In4PAs2Sb (Amm2), +1.6% uniaxial strain along [010] by DFT (PBE) → E_strained − E_unstrained 1.566 meV per atom, uniaxial normal stress (compression negative) 1.022 GPa
bismuth aluminum oxide (BiAlO3) (R3m), -2.4% biaxial strain in the (0001) plane by DFT-LDA → average volume per atom 10.2 Å^3/atom
intermetallic W4Mo3 (Fmm2), +2% uniaxial strain along [010] by rSCAN → average volume per atom 16.0 Å^3/atom
WSSe (R3m), at 2 GPa by vdW-DF-cx → average volume per atom 18.1 Å^3/atom
ZnGeO2 (P4/nmm) by PW91 (remark: doubtful: it includes the strain energy of another functional's geometry) → E_f -1.12 eV atom⁻¹
TiGeSi (P2), at 8 GPa by SCAN (remark: doubtful) → density of states N(E) averaged over approximately EF ± 0.4 eV 0.331 states/eV per atom
barium lanthanum iron oxide (BaLaFe2O5) (Pmma) by PBE+U → average volume per atom 14.2 Å^3/atom
AgAlB4C4 (P2/m), +0.5% uniaxial strain along [001] by DFT (PBE) → a-axis lattice constant 4.715 Å, b-axis length 2.767 Å, unit-cell edge length c 7.685 Å, theoretical density 3.874 g/cm3, average nearest-neighbor distance 1.686 Å, shortest C–neighbor distance in the first coordination shell 1.545 Å
Pb4MgS4Se (Cm) by DFT (PBEsol) → calculated Eg^dir 0.788 eV
BiPb2NbO6 (P4/mmm) by MACE-MPA-0 (machine-learned potential) → lowest q = 0 optical phonon frequency ν_opt (minus sign if imaginary) -265.5 cm-1
Ge4STe3 (Pm) by GLLB-SC → directionally averaged hole effective mass (harmonic mean) 0.069 mₑ
WMo2S6, sheet by HSE06 hybrid DFT → valence band maximum below the vacuum level 6.26 eV
ZrWTe4 (P2/m) by optB88-vdW → E_f -0.33 eV atom⁻¹
cobalt nickel tin sulfide (Co2NiSn2S2) (C2/m) by MACE-MPA-0 (machine-learned potential) (remark: without LO-TO splitting) → highest optical phonon frequency at Γ 368 cm-1
CdZn3S2Te2 (Cmm2), +0.5% uniaxial strain along [001] by r2SCAN meta-GGA → directionally averaged hole effective mass (harmonic mean) 0.289 mₑ, E_strained − E_unstrained 0.029 meV per atom, uniaxial normal stress (compression negative) 0.201 GPa
rutile TiO2, +2% uniaxial strain along [100], other dimensions held by revPBE → E_strained − E_unstrained 3.199 meV per atom, uniaxial normal stress (compression negative) 4.673 GPa
HfTaS2Te2, sheet, +1% biaxial strain in its plane by PBEsol+SOC → calculated electronic band gap 0.00 eV
CSi9 (I-4) by LAK (remark: doubtful: it includes the strain energy of another functional's geometry) → E_f 0.08 eV atom⁻¹
V2O5, sheet, +1.5% uniaxial strain along a shortest lattice vector by HSE06 hybrid DFT → calculated Eg^dir 3.956 eV
L12 TaCo3 (Pm-3m), +3% biaxial strain in the (111) plane by DFT (PBEsol) (remark: doubtful) → E_strained − E_unstrained 34.42 meV per atom
titanium silicide (TiSi) (Fm-3m) by TPSS (remark: doubtful: it includes the strain energy of another functional's geometry) → total-energy difference E − E_Cmmm 134.2 meV per atom
BaB12Si (P4/mmm) by DFT (PBEsol) → a-axis lattice constant 4.186 Å, unit-cell edge length c 8.353 Å, theoretical density 3.349 g/cm3, average nearest-neighbor distance 1.890 Å
BN (F-43m), -3% uniaxial strain along [111] by HSE06 hybrid DFT → calculated Eg^dir 10.26 eV [expt.: BN (hexagonal (layered), P63/mmc): smallest direct gap 6.42 eV (film, 300 K, photocurrent excitation spectroscopy)]
MoReS2Te2 (P3m1), -1.5% biaxial strain in the (0001) plane by PBE+D3(BJ) → density of states N(E) averaged over approximately EF ± 0.2 eV 0.407 states/eV per atom, E_strained − E_unstrained 5.139 meV per atom, average in-plane stress (σxx + σyy)/2 (tensile > 0) -2.746 GPa